DFT results

Formula	Symmetry	System	Theory	Remark	Result	observed
ZrRuSi	P-62m	-	GGA-PBEsol	-	density 7.83 g/cm³; energy above competing phases 7 meV/atom; states at Fermi level 0.44 per eV per atom	-
Sr15Cu8MgIr8O48	P1	-	r2SCAN+U	-	largest atomic moment 1.14 μB; magnetisation 0.05 T; lead of parallel spins over the best other order -30 meV per magnetic atom	-
Pt8Ge	I4/mmm	(301)-oriented surface	BEEF-vdW, on RPBE's structures	-	adsorption energy of CO by BEEF-vdW -1.50 eV	-
Zr4CoBi2	I4/mcm	(110) surface	r²SCAN	on (110), with the saddle 0.51 eV below the gas	barrier to splitting gaseous NH3 in r2SCAN 0.00 eV	-
orthorhombic BiTaO4	-	-	HSE06+D3	-	calculated least direct gap 4.59 eV; calculated band gap with spin-orbit coupling 4.28 eV; density 9.33 g/cm³; energy above competing phases -33 meV/atom	BiTaO4 (phase not stated): density 9.149 g/cm³ (from XRD lattice parameters); BiTaO4 (P-1): band gap 3.06 eV (powder, UV-vis diffuse reflectance)
Co8GaB15O32	P1	-	r2SCAN+U	-	magnetic moment 0.00 μB per atom	-
LiCa2Ge2	C2/m	-	r²SCAN	-	shear modulus 31 GPa; Young's modulus 76 GPa	-
Ca5Pb2GaBr16	Cm	-	HSEsol	-	formation energy -1.70 eV per atom	-
AgAsO3	R-3	-	a search for surface states (r2SCAN)	may differ on a face or cut of like energy	calculated reach of empty surface states into the gap 0.00 eV; calculated reach of filled surface states into the gap 0.00 eV; calculated part of the gap that surface states fill 0.00 eV	-
Li2SrBi2	P4/nmm	-	r2SCAN+rVV10	-	density 6.48 g/cm³; energy above competing phases 11 meV/atom; cohesive energy 2.82 eV/atom; states at Fermi level 0.28 per eV per atom	-
MnTh4O4Se5	I4/mmm	-	r²SCAN	-	magnetic moment 0.00 μB per atom	-
YTiSi	P4/nmm	(001) surface	r2SCAN+rVV10	-	surface energy 0.98 J/m²	-
Ba3V4O13	C2/c	-	r²SCAN	-	electronic permittivity by r2SCAN 3.32	-
hexagonal RbMgF3	-	-	r2SCAN+rVV10	-	formation energy -3.59 eV per atom	-
Ti3GeO8	Cmmm	-	HSE	-	calculated band gap 3.14 eV	-
Er2OsCd	P4/mmm	-	r2SCAN+rVV10	-	density 12.18 g/cm³; energy above competing phases -36 meV/atom; states at Fermi level 0.57 per eV per atom	-
Zn3Ga2Ge3N8	P-4	-	r²SCAN	-	shear modulus 106 GPa; Young's modulus 267 GPa	-
Sc2PdGe	P21/m	(001)-oriented surface	r²SCAN	-	work function 2.75 eV	-
Zn3In2Te6	R3	-	HSE	-	calculated least direct gap 1.56 eV; calculated band gap with spin-orbit coupling 1.24 eV	-
Nb3Ru4Zn	P4/mmm	(001)-oriented surface	r²SCAN	-	surface energy 2.45 J/m²	-
Rb4SnO3	Pbca	V_{Rb}	r2SCAN+rVV10, against HSE06's band edges	-	defect's acceptor level, above the valence-band top 0.80 eV; defect's deepest level, from the nearer band edge 0.80 eV	-
ScHf6N8	Fm-3m	F_{i}	revTPSS	-	binding energy of one added F atom 0.48 eV; volume that one added F atom takes up 7.9 Å³; change of the cell's net moment with one F atom added 0.00 μB	-
Hf2Pd2In	P4/mbm	(100)-oriented surface	r²SCAN	-	work function 4.39 eV	-
Mn3Pt12In	Im-3m	-	a learned potential, on slabs that it relaxed and DFT didn't	-	mean surface energy of the equilibrium shape, from slabs that a learned potential relaxed and DFT didn't 2.23 J/m²; share of the equilibrium shape on its main form of face, from slabs that a learned potential relaxed and DFT didn't 50.9 %; flatness of the equilibrium shape, from slabs that a learned potential relaxed and DFT didn't 1; elongation of the equilibrium shape, from slabs that a learned potential relaxed and DFT didn't 1; sphericity of the equilibrium shape, from slabs that a learned potential relaxed and DFT didn't 0.95	-